Simulation summary

With r2SCAN+rVV10, we obtain for titanium tin sulfide (TiSnS3) [#12] a theoretical density of 3.89 g/cc and a cohesive energy of the solid of 4.60 eV/atom. Calculations on lead magnesium fluoride (PbMgF6) [#148] with r2SCAN+U yield a theoretical density of 5.21 g/cc and a ΔE vs. competing phases of -46 meV per atom. With PBEsol, we obtain for HP-Bi2O3 [P31c] (compare: structure) a PBEsol equilibrium volume of 15.41 Å^3/atom and a formation energy calculated with the PBEsol functional of -1.220 eV/atom. Measurements on Bi2O3 (P-421c) find a volume of 16.88 Å³/atom (diffraction). Measurements on Bi2O3 (monoclinic, P21/c) find a formation enthalpy of -574 kJ/mol (298 K). Calculations on SrSeO3 [#11] with AFQMC on cohesion (against r2SCAN) yield a cohesive energy correction ΔE_coh from AFQMC of -0.02 eV/atom. Calculations on lithium manganese fluoride (Li2Mn5F12) [#12] with PBE yield a theoretical density of 3.42 g/cc and a cohesive energy of the solid of 4.34 eV/atom. Calculations on Zr2Ir [I4/mcm] with r²SCAN yield a compression modulus of 140 GPa. With r2SCAN+U, we obtain for strontium manganese oxide (Sr4MnO5) [#12] a magnetic moment of 0.00 Bohr magnetons per atom. Calculations on TiGeBr6 [#157] with HSE06+D3 yield a magnetic moment of 0.00 Bohr magnetons per atom. With r²SCAN, we obtain for sodium barium antimonide (NaBaSb) [#189] a calculated direct band gap of 1.17 eV. With r2SCAN+rVV10, we obtain for Te4Se5 [#1] a magnetic moment of 0.00 Bohr magnetons per atom. Calculations on cesium yttrium fluoride (CsYF4) [#63] with r²SCAN yield an E_form of -3.95 eV/atom. Calculations on V2BO4 [#227] with r2SCAN+U yield a theoretical density of 4.97 g/cc and a density of states at the Fermi level of 0.05 per eV per atom. Calculations on cesium rhenium oxide (Cs3ReO5) [#63] with r2SCAN+rVV10 yield a calculated band gap of 3.06 eV. With r²SCAN, we obtain for intermetallic ScMnCo2 [#156] a magnetic moment of 1.47 Bohr magnetons per atom. With PBE, we obtain for lanthanum neodymium antimonide (La3Nd2Sb3) [#193] an E_form of -0.99 eV/atom. Calculations on potassium bismuth oxide (KBiO2) [#166] with r²SCAN yield a theoretical density of 6.68 g/cc, a ΔE vs. competing phases of 127 meV per atom and a cohesive energy of the solid of 3.57 eV/atom. With r²SCAN, we obtain for AgBiSBr2 [#63] an E_form of -0.57 eV/atom. Calculations on La2GeBr2 [#166] with r2SCAN+rVV10 yield a theoretical density of 5.07 g/cc, a ΔE vs. competing phases of -5 meV per atom and a cohesive energy of the solid of 4.83 eV/atom. With r2SCAN+rVV10, we obtain for MgSn2(BO3)2 [#148] a magnetic moment of 0.00 Bohr magnetons per atom. Calculations on SrLuCuFeO5 [#99] with r2SCAN+U yield a V/N of 12.2 Å^3/atom. With r2SCANh, we obtain for copper iron sulfide (CuFeS2) [#122] a r2SCANh band gap of 1.31 eV. Measurements on it find a band gap of 0.53 eV (chalcopyrite, 298 K). With HSEsol, we obtain for cesium titanium selenide (Cs2TiSe3) [#63] a V/N of 33.9 Å^3/atom. Calculations on strontium cobalt oxide (Sr3CoO5) [#173] with r2SCAN+U yield a theoretical density of 4.76 g/cc and a ΔE vs. competing phases of 25 meV per atom. Calculations on potassium barium niobium oxide (KBaNbO4) [#12] with HSE06 yield a calculated direct band gap of 5.96 eV. With HSEsol, we obtain for lithium copper oxide (LiCuO2) [#12] a magnetic moment of 0.00 Bohr magnetons per atom. With r²SCAN, we obtain for intermetallic LiMgInPb3 [#5] a V/N of 26.4 Å^3/atom. With r2SCAN+U, we obtain for lithium cobalt iron oxide (LiCoFeO3) [#12] a calculated direct band gap of 2.03 eV. With GW (G0W0@r2SCAN), we obtain for BiHgO2Br [#60] (start: r²SCAN) a calculated band gap of 3.08 eV. Calculations on yttrium sulfide (Y2S3) [#62] with r2SCAN+rVV10 yield a V/N of 21.4 Å^3/atom. Measurements on Y2S3 (P21/m) find a volume of 23.57 Å³/atom (293 K, diffraction). With r²SCAN, we obtain for Na2CuCoF6 [P-1] a V/N of 11.6 Å^3/atom. With r2SCAN+U, we obtain for niobium molybdenum fluoride (NbMoF6) [#123] (remark: the magnetic order is undecided) a magnetic moment of 0.00 Bohr magnetons per atom. Calculations on GdMnB2 [Pnma] with r²SCAN yield a compression modulus of 120 GPa.